Simulation summary

Compound, Symmetry, System, Functional, Calculated energy band gap [eV], measured
Fr2MoOCl5, No. 107, "(100) surface, 7.3 Å film", HSEsol, 2.73, -
Au-Cu-In compound AuCuIn, -, "(001)-oriented film, about 14 Å thick (on the ordered crystal's own axes), with Sn for the outermost In", r2SCAN meta-GGA, 0.00, -
potassium thallium selenide KTlSe3, No. 36, -, HSE06 hybrid DFT, 1.17, -
B8P6SbAs, No. 38, -, GW (G₀W₀@r²SCAN), 1.80, -
La-Pt-Ga compound LaPt2Ga, No. 194, -, r2SCAN meta-GGA, 0.00, -
WMo3Se4Te4, Cm, "sheet, 3 layers", HSE06+D3, 0.62, -
MgCd2STe2, Imm2, "(010) surface, 19.9 Å film", HISS, 2.43, -
platinum tin sulfide PtSnS, No. 29, -, DFT (PBEsol), 0.49, -
Na-Li compound Na5Li3, No. 229, -, HSE06 hybrid DFT, 0.00, -
Ti-Mo compound TiMo, No. 221, -, HSE06 hybrid DFT, 0.00, -
zirconium tin oxide ZrSnO4, No. 15, "(001) surface, 7.6 Å film", HSE06 hybrid DFT, 4.09, -
Ba-Sr compound Ba3Sr, No. 12, -, HSE06 hybrid DFT, 0.00, -
Y4Bi2AsTe, No. 10, -, HSE06 hybrid DFT, 0.00, -
Rb4NiO4, C2/m, "(010) surface, 12.7 Å film", HSE06 hybrid DFT, 0.78, -
Bi2OS2, No. 36, -, GW (G₀W₀@r²SCAN), 2.01, "Bi2OS2 (P4/nmm): optical gap = 0.99 eV (from a Tauc plot that assumes a direct transition, at an unstated temperature, by diffuse reflectance, on a powder)"
Sr-Rh-Zn-In compound SrRhZnIn, No. 160, -, r²SCAN+D3(BJ), 0.00, -
Mo-Rh compound MoRh2, No. 62, "(100) surface, 7.1 Å film", HSE06 hybrid DFT, 0.00, "bulk MoRh2 (ε, hexagonal, P63/mmc): band gap = 0 eV (a metal, no gap)"
Zr-Ti-In compound ZrTi2In5, No. 139, "(100) surface, 6.4 Å film", HSEsol, 0.00, -
Ag3ICl2Br6, No. 12, -, HSE06 hybrid DFT, 1.45, -
Pd-Au-Ag compound Pd4Au4Ag, No. 139, "(100) surface, 12.7 Å film", HSE06 hybrid DFT, 0.00, -
Pd4Au3Al, I4/mmm, -, DFT (PBEsol), 0.00, -
MgYCo2Cu2, Imm2, -, r²SCAN+SOC, 0.00, -
La2Ni3PtSi2Ge2, No. 24, -, mBEEF, 0.00, -
Ba2CaCu2ZnO6, No. 123, "(101) surface, 7.3 Å film", HSE06 hybrid DFT, 0.00, -